Bi4O7 (#2)
functional: HSE06 hybrid DFT
calculated energy gap: 2.2 eV
measured: band gap = 1.89 eV (optical gap quoted from earlier work)

Y5PtIn2 (#55)
functional: r2SCAN meta-GGA
principal component of the electric field gradient at the indium site: 12.6 ×10²¹ V/m²
indium electric field gradient (EFG) asymmetry parameter: 0.02
In quadrupolar coupling constant CQ (absolute value): 235 MHz
highest In NQR frequency: 39.1 MHz